Crystal  Symmetry  System  Method  Remark  Result  lab value
MgLa2IrRh2Ga4  I212121, No. 24  -  OFR2  -  density of states within about 0.4 eV of the Fermi energy 0.711 states/eV per atom  -
eulytine (Bi4Si3O12)  -  Cr incorporated on the Si sublattice (Cr_Si), on 1 of 6 sublattice sites  GGA-PBEsol  -  calculated occupied-unoccupied gap 0.983 eV  -
BaAl2Te4  P4/nbm  (100) surface, 12.7 Å film  GW (G0W0@PBEsol)  -  calculated lowest direct bandgap 3.313 eV  -
HfTi2Si2  P4/mbm  (101) surface, 7.5 Å film  r²SCAN+SOC  -  electron work function 3.76 eV  -
ordered Hg0.5Zn0.5S0.75Te0.25  Pm, No. 6  Ga incorporated on the Zn sublattice (Ga_Zn) (site 2 of 4), on 1 of 8 sublattice sites  r²SCAN+SOC  -  substitution energy 0.96 eV  -
CuMoO4  Cmcm, No. 63  (1 1 0)-oriented surface, d_slab = 14.4 Å  HISS  -  calculated electronic band gap 3.36 eV  -
GaAl5Sb6  Pmm2, No. 25  neutral vacant Sb site (Va_Sb) (site 4 of 4), 48 atoms per supercell, pure elements as reference  HSE  doubtful: it includes the strain energy of another functional's geometry  formation energy 4.03 eV  -
ordered MoS1.5Se0.5  R3m, No. 160  neutral vacant Mo site (Va_Mo) (site 4 of 4), periodic cell with 36 atoms  HSE06+D3(BJ)  -  calculated occupied-unoccupied gap 0.000 eV  -
Sc4Cu5Ag  Amm2, No. 38  -  r²SCAN  -  atomic volume 16.3 Å³/atom  -
Mg5Zn  P-6m2, No. 187  (11-20)-oriented surface, d_slab = 7.8 Å  GGA-PBEsol  -  surface energy per unit area 0.73 J m⁻²  -
ordered Cd0.5Zn0.5Se  R3m, No. 160  -  SOGGA  doubtful: it includes the strain energy of another functional's geometry  E_f -0.54 eV/atom  -
ZrPt6Zn5  Cmmm, No. 65  (0 1 0)-oriented surface, d_slab = 6.0 Å  GGA-PBEsol  -  surface energy per unit area 1.82 J m⁻²  -
MnNi5  -  (10-10)-oriented slab, approximately 7 Å in thickness, {11-20}-oriented with respect to the parent hexagonal axes  HSE  -  electron work function 4.04 eV  -
Pt2CoNiAl6  Pm, No. 6  -  HSE  doubtful: it includes the strain energy of another functional's geometry  E_f -0.81 eV/atom  -
ordered Mg0.5Zn0.5O  P4/nmm, No. 129  (1 0 0)-oriented surface, d_slab = 9.0 Å  r²SCAN+rVV10  -  calculated lowest direct bandgap 1.350 eV  Mg0.5Zn0.5O (alloy, P63mc): band gap 4.5 eV (film)
IrSn3Pb  Aem2, No. 39  -  LDA  -  calculated electronic band gap 0.00 eV  -
In5GaPAs5  Cm, No. 8  -  r²SCAN  -  atomic volume 27.0 Å³/atom  -
Pt2NiAl4  R-3m, No. 166  (10-10)-oriented surface, d_slab = 4.8 Å  r²SCAN  -  calculated electronic band gap 0.00 eV  -
MgZn3Si2O8  C2  neutral Mg-on-Zn antisite (site 1 of 2), 28-atom cell  r²SCANh  -  calculated max. energy gap near EF 4.840 eV; calculated occupied-unoccupied gap 4.840 eV  -
GaAl5P5As  Pm, No. 6  -  BLYP+D3(BJ)  -  calculated max. energy gap near EF 1.655 eV; calculated occupied-unoccupied gap 1.655 eV  -
BaPtGe3  I4mm  (100) surface, 9.1 Å film  r²SCAN+SOC  -  calculated electronic band gap 0.00 eV  -
Sr2GeO4  P21/c, No. 14  In incorporated on the Sr sublattice (In_Sr) (8-fold site), on 1 of 8 sublattice sites  HSE  -  lattice parameter a 5.888 angstrom; length of lattice vector b 7.225 angstrom; lattice parameter c 11.19 angstrom; average distance from the impurity site to the 8 nearest atoms 2.676 angstrom; relative change in volume per atom 1.028 %  -
CrHfCN  P4/mmm, No. 123  Ti incorporated on the Hf sublattice (Ti_Hf), on 1 of 8 sublattice sites  HSE  -  density of states within about 0.4 eV of the Fermi energy 0.035 states/eV per atom; net spin magnetic moment per cell 0.000 μ_B; maximum site-projected spin moment 2.597 μ_B  -
Fe3PtNi2  Pmma, No. 51  (1 0 0)-oriented surface, d_slab = 7.3 Å  GGA-PBEsol  -  density of states within about 0.2 eV of the Fermi energy 0.993 states/eV per atom; spin polarisation in the vicinity of the Fermi level -65.58 %; maximum site-projected spin moment 3.037 μ_B  -
Lu5Tl3  P63/mcm  -  AM05  -  density of states within about 0.4 eV of the Fermi energy 0.995 states/eV per atom  -
V2MoAl  Ama2, No. 40  -  r²SCAN  -  lattice parameter a 4.867 angstrom; length of lattice vector b 6.729 angstrom; lattice parameter c 6.931 angstrom; calculated density 6.579 g/cc; average nearest-neighbor distance 2.459 angstrom; mean V–neighbor distance (14 nearest neighbors) 2.814 angstrom  -
HfTiAsP  P-3m1  (11-20) surface, 9.0 Å film  PET-MAD-S 1.6 (machine-learned potential)  -  surface energy per unit area 1.79 J m⁻²  -
PdAuSnSb  P3m1, No. 156  (11-20)-oriented surface, d_slab = 8.4 Å  r²SCAN+SOC  -  density of states within about 0.2 eV of the Fermi energy 0.416 states/eV per atom  -
MgAu2O4  C2/c  neutral Au vacancy, 28-atom cell, from the pure elements  SevenNet-l3i5+D3(BJ) (machine-learned potential)  -  formation energy 2.63 eV  -
SrH2PbO2Br2  Cm  N substituting for O (2-fold site), 1 in 16  DSH  -  calculated max. energy gap near EF 3.530 eV; calculated occupied-unoccupied gap 3.530 eV; net spin magnetic moment per cell 1 μ_B; maximum site-projected spin moment 0.612 μ_B  -
TiAu4  I4/m, No. 87  -  PBEsol+DMFT  -  largest lasting magnetic moment of any d shell in the paramagnetic regime 0.353 μ_B; largest instantaneous d-shell magnetic moment 1.686 μ_B  -
FeCo2Ni2  R-3m, No. 166  (10-11)-oriented surface, d_slab = 8.5 Å  GGA-PBEsol  -  density of states within about 0.2 eV of the Fermi energy 1.043 states/eV per atom; spin polarisation in the vicinity of the Fermi level -67.78 %; maximum site-projected spin moment 2.757 μ_B  -